{"formula": "Nb6Mo5Cu", "sg": "Immm", "case": "(001) surface, 20.2 Å film", "xc": "DFT (r2SCAN)", "mean distance to the closest neighbouring atom [angstrom]": 2.729, "separation of the film's two opposite outermost atomic planes [angstrom]": 18.11, "shortest interatomic contact [angstrom]": 2.648}
{"formula": "Sc3Ru4Si", "sg": "P4/mmm", "case": "neutral Sc vacancy (14-fold site), 32-atom cell", "xc": "SOGGA", "DOS within ~0.4 eV of E_F [states/eV per atom]": 0.873}
{"formula": "zircon-type LuVO4", "sg": "I41/amd", "case": "La substituting for Lu, 1 in 6", "xc": "DD-RSH-CAM", "computed largest gap near E_F [eV]": 6.022, "computed energy of the lowest unoccupied state relative to the highest occupied state [eV]": 6.022, "lab value": "undoped LuVO4 (I41/amd): band gap 3.87 eV (luminescence excitation spectra)"}
{"formula": "MgLaRu", "sg": "P31m", "case": "point defect Au_Ru (next to 3 La and 6 Mg), 1 in 9", "xc": "DFT (r2SCAN)", "substitution energy [eV]": -2.29}
{"formula": "CrAl7", "sg": "Fm-3m", "case": "point defect Al_Cr⁰, 32-atom cell", "xc": "revTPSS", "DOS within ~0.4 eV of E_F [states/eV per atom]": 0.444, "spin polarization around the Fermi energy [%]": -3.06, "total magnetization of the cell [μ_B]": 9.681, "largest local magnetic moment (spin contribution) [μ_B]": 2.907}
{"formula": "HCrO2", "sg": "Pc", "case": "point defect Mn_Cr, 1 in 12", "xc": "DFT (PBEsol)", "unit cell dimension a [angstrom]": 2.870, "lattice parameter b [angstrom]": 4.328, "c lattice constant [angstrom]": 5.650, "mean distance between the dopant and its 6 nearest neighbours [angstrom]": 2.001, "relative change in volume per atom [%]": 0.338}
{"formula": "V2CrMn", "sg": "Fm-3m", "case": "(110) surface, 4.0 Å film", "xc": "DFT (PBEsol)", "DOS within ~0.2 eV of E_F [states/eV per atom]": 1.417}
{"formula": "Rb2NiBr5", "sg": "I4mm", "xc": "DFT (PBEsol)", "elastic stiffness constant C44 [GPa]": 6.65, "largest local magnetic moment (spin contribution) [μ_B]": 0.649, "Poisson's ratio (Voigt–Reuss–Hill average)": 0.316, "longitudinal sound velocity v_l (polycrystalline) [km/s]": 2.274, "S-wave velocity of the polycrystalline material [km/s]": 1.179, "Debye temperature derived from elastic moduli [K]": 123.0}
{"formula": "Fe2PtNi5", "sg": "R3m", "xc": "BEEF-vdW", "remark": "doubtful: it includes the strain energy of another functional's geometry", "formation energy per atom [eV atom⁻¹]": 0.02}
{"formula": "TaIr5Al4", "sg": "P4/mmm", "xc": "DFT (PBEsol)", "DOS within ~0.4 eV of E_F [states/eV per atom]": 0.216}
{"formula": "HgZn2S3", "sg": "R3", "case": "point defect Te_S (site 2 of 4), 1 in 24", "xc": "AK13", "computed largest gap near E_F [eV]": 2.069, "computed energy of the lowest unoccupied state relative to the highest occupied state [eV]": 2.069}
{"formula": "Zn7Al", "sg": "Fm-3m", "case": "point defect Ge_Al, 1 in 4", "xc": "DFT (r2SCAN)", "unit cell dimension a [angstrom]": 7.779, "mean distance between the dopant and its 12 nearest neighbours [angstrom]": 2.780, "relative change in volume per atom [%]": 0.647}
{"formula": "Y3Sc3C2", "sg": "C2", "xc": "r²SCAN-L", "computed electronic band gap [eV]": 0.00}
{"formula": "MgCd2SSe2 (11-20)", "sg": "P3m1", "case": "3.9 Å film", "xc": "hybrid DFT (HSE06)", "computed electronic band gap [eV]": 2.93}
{"formula": "Sc4ZrAg5 (101)", "sg": "P4/mmm", "case": "9.9 Å film", "xc": "DFT (r2SCAN)", "DOS within ~0.2 eV of E_F [states/eV per atom]": 1.002}
{"formula": "ordered Ba0.75Sr0.25", "sg": "Cmcm", "case": "point defect V_Sr⁰, 32-atom cell", "xc": "DFT (r2SCAN)", "DOS within ~0.4 eV of E_F [states/eV per atom]": 1.498}
{"formula": "Pt5Au", "sg": "P4/mmm", "case": "(110) surface, 9.9 Å film", "xc": "hybrid DFT (HSE06)", "work function Φ [eV]": 5.68}
{"formula": "U2CoPtSn", "sg": "Pmc21", "xc": "r²SCAN+SOC", "remark": "doubtful", "computed electronic band gap [eV]": 0.00}
{"formula": "SiC", "sg": "R3m", "case": "ultrathin sheet, 1 layer", "xc": "TASK", "hole conductivity effective mass (directional harmonic mean) [m₀]": 0.479}
{"formula": "CoPSe", "sg": "Pbca", "case": "(001) surface, 5.5 Å film", "xc": "PET-OMat-S (machine-learned potential)", "γ_surf [J m⁻²]": 0.41}
{"formula": "MgLa2Pt3Sn4", "sg": "P-4m2", "case": "point defect Mg_Sn⁰ (site 3 of 3), 30-atom cell, from the pure elements", "xc": "DFT (r2SCAN)", "E_form [eV]": 1.18}
{"formula": "Cd7S3SeTe3", "sg": "R3m", "case": "neutral Cd vacancy (site 7 of 7), 42-atom cell", "xc": "r²SCAN+D3(BJ)", "remark": "doubtful: the moment doesn't fit the electron count, so bands are partly filled on this k-mesh", "total magnetization of the cell [μ_B]": 0.605, "largest local magnetic moment (spin contribution) [μ_B]": 0.217}
{"formula": "YPdGe2 (001)", "sg": "Cmcm", "case": "6.4 Å film", "xc": "DFT (r2SCAN)", "mean distance to the closest neighbouring atom [angstrom]": 2.627, "separation of the film's two opposite outermost atomic planes [angstrom]": 4.467, "shortest interatomic contact [angstrom]": 2.466}
{"formula": "Mg3Pt12Bi", "sg": "P4/mmm", "case": "neutral Pt vacancy (site 5 of 5), 32-atom cell, from the pure elements", "xc": "mBEEF", "remark": "doubtful: it includes the strain energy of another functional's geometry", "E_form [eV]": 0.78}